Ba2Zn(PO4)2 in C2/m, no. 12 | r²SCAN | bulk modulus B 67 GPa
selenium disulfide in P1, no. 1 | r2SCAN+rVV10 | bulk modulus B 10 GPa
Cu2InGaO4 in P-3m1, no. 164 | r²SCAN | bulk modulus B 152 GPa
C26H36N2O2 in P-1, no. 2 | r2SCAN+rVV10 | bulk modulus B 13 GPa
K4Zr5O12 in P-3m1, no. 164 | r²SCAN | bulk modulus B 139 GPa
Y4GaN2S in P-6m2, no. 187 | r²SCAN | bulk modulus B 109 GPa
MnRu5Si4 in P4/mmm, no. 123 | r²SCAN | bulk modulus B 251 GPa
Eu5SiO4Cl6 in C2/c | r²SCAN | bulk modulus B 44 GPa
MgMnSe2 in R3m, no. 160 | r2SCAN+rVV10 | bulk modulus B 53 GPa
Sr3Ca13 in Amm2, no. 38 | r²SCAN | bulk modulus B 16 GPa
AuSn in Fm-3m, no. 225 | r²SCAN | bulk modulus B 82 GPa
Na10SrSn12 in I-43m, no. 217 | r²SCAN | bulk modulus B 23 GPa
strontium tetrafluoroborate in C2/m, no. 12 | r²SCAN | bulk modulus B 50 GPa
Sr3Ni2Ge4 in C2/m, no. 12 | r²SCAN | bulk modulus B 63 GPa
CsGaH4 in Pnma, no. 62 | r²SCAN | bulk modulus B 9 GPa
cobaltkieserite (CoSO4·H2O) | r2SCAN+U | bulk modulus B 61 GPa [observed: bulk modulus 53 GPa (single crystal, 295 K, single-crystal XRD in a diamond anvil cell)]
Ho2Al3Si2 in C2/m, no. 12 | r²SCAN | bulk modulus B 95 GPa
LaMgNi2As2 in P-3m1, no. 164 | r²SCAN | bulk modulus B 109 GPa
Mo2RuAl in Immm, no. 71 | r²SCAN | bulk modulus B 246 GPa
Ag6Al5 in Cm | r²SCAN | bulk modulus B 102 GPa
Zr6CuIn2 in P-62m, no. 189 | r²SCAN | bulk modulus B 106 GPa
Hf5Mn4In in P4/mmm, no. 123 | r²SCAN | bulk modulus B 118 GPa
scandium monoxide in Pmmn, no. 59 | r²SCAN | bulk modulus B 135 GPa
ZrFe4Si2 in Pnnm | r²SCAN | bulk modulus B 149 GPa